Calculated properties

* Y$_{2}$Sc$_{3}$N$_{5}$ (I4/mmm): DFT (PBEsol) average volume per atom 12.5 A^3/atom
* cubic perovskite SnBaO$_{3}$, initial symmetry P4mm: DFT (PBEsol) average volume per atom 14.1 A^3/atom [measured: volume 13.87 Å³/atom (diffraction)]